Calculated properties

At the DFT (PBEsol) level, Si$_{2}$CGe (space group Pmm2, No. 25) shows a V/N of 15.4 Å³ per atom. According to DFT (PBE), Se (selenium) (space group C2/m, No. 12) (at 0.5 GPa) has a V/N of 22.9 Å³ per atom. When Se (P21/c) at ambient pressure is measured, the volume is 30.13 Å³/atom (diffraction). At the DFT (PBEsol) level, Sr$_{3}$AlNbO$_{7}$ (space group I4mm, No. 107) (ε$_{biax}$ = +0.5% in the (001) plane) shows a V/N of 13.1 Å³ per atom. According to rigid-ion Morse (force field), GeTiO$_{4}$ (space group Cmmm, No. 65) has a V/N of 9.9 Å³ per atom. According to PBE+D3(BJ), β-gallium(II) sulfide (space group P6$_{3}$/mmc, No. 194) (ε$_{biax}$ = -1.5% in the (0001) plane) has a V/N of 21.1 Å³ per atom. When unstrained GaS (P63/mmc) is measured, the volume is 21.57 Å³/atom (diffraction). According to DFT (PBEsol), tetragonal lanthanum oxychloride (space group P4/nmm, No. 129) (ε$_{biax}$ = +3% in the (001) plane) has a V/N of 19.4 Å³ per atom. When unstrained LaOCl (P4/nmm) is measured, the volume is 19.46 Å³/atom (diffraction). According to DFT-LDA, KMgBi (space group P4/nmm, No. 129) has a V/N of 31.5 Å³ per atom. According to MACE-MPA-0 (machine-learned potential), Ca$_{4}$PSbO (space group Amm2, No. 38) (Amm2-ordered, unlike-pair fraction 67%) has a V/N of 24.3 Å³ per atom. At the rigid-ion Morse (force field) level, Ba$_{3}$ZrTi$_{2}$O$_{9}$ (space group Cmmm, No. 65) (-0.8% uniaxial deformation along [100]) shows a V/N of 13.4 Å³ per atom. According to r2SCAN meta-GGA, In$_{2}$Al$_{3}$P$_{2}$As$_{3}$ (space group R3m, No. 160) (at 8 GPa) has a V/N of 21.9 Å³ per atom. According to DFT (PBEsol), TaMn$_{3}$Zn$_{4}$ (space group Cmmm, No. 65) (ε$_{biax}$ = -0.75% in the (100) plane) has a V/N of 13.4 Å³ per atom. At the PW91 level, ScAlO$_{3}$ (scandium aluminate) (space group R3c, No. 161) shows a V/N of 10.0 Å³ per atom. Experimentally, ScAlO3 (Pnma) has a volume of 9.30 Å³/atom (diffraction). According to rigid-ion Morse (force field), rock salt zinc oxide has a V/N of 9.1 Å³ per atom. When ZnO (P63mc) is measured, the volume is 11.90 Å³/atom (293 K, diffraction). According to PBE+D3(BJ), TiSnSe4 (space group P3m1) (+1% biaxial strain in the (0001) plane) has a V/N of 23.6 Å³ per atom. At the rigid-ion Morse (force field) level, GeZr$_{2}$O$_{6}$ (space group C222, No. 21) shows a V/N of 23.8 Å³ per atom. At the WC level, Ga2AlPAs2 (space group P3m1) shows a V/N of 22.3 Å³ per atom.